First-principles data

| Formula | Space group | Theory | Mean atomic volume [Å³ per atom] | measured |
|---|---|---|---|---|
| trigonal ScBaNaF₆ | P3̄1c, #163 | DFT (r2SCAN) | 17 | - |
| NiAlGe | P4/nmm | DFT (r2SCAN) | 14 | - |
| orthorhombic RuCrY₂O₇ | Imma, #74 | r²SCAN+U | 12 | - |
| orthorhombic NiBaGe | Pnma, #62 | DFT (r2SCAN) | 25 | volume 25.03 Å³/atom (293 K, diffraction) |
| La2Au3Sb | Fmmm | DFT (r2SCAN) | 25 | - |
| monoclinic Mo₂W₂V₇ | C2/m, #12 | DFT (r2SCAN) | 14 | - |
| hexagonal Ga₂Pt₄HfY | P6̄m2, #187 | DFT (r2SCAN) | 18 | - |
| Ac2PuO6 | Pnnm | r²SCAN+U | 20 | - |
| AmI3 | R-3 | r²SCAN+rVV10 | 44 | - |
| La5In4Ga | P4/mmm | DFT (r2SCAN) | 30 | - |
| rhombohedral Y₄N₃S | R3̄m, #166 | DFT (r2SCAN) | 16 | - |
| hexagonal InCoTi | P6̄2m, #189 | DFT (r2SCAN) | 16 | - |
| triclinic BaB₂Te₂S₆ | P1̄, #2 | r²SCAN+rVV10 | 27 | - |
| NaBrF6 | R-3 | DFT (r2SCAN) | 14 | - |
| monoclinic PuCdBaO₅ | C2/c, #15 | r²SCAN+U | 18 | - |
| Li2BeI4 | I-42m | r²SCAN+rVV10 | 33 | - |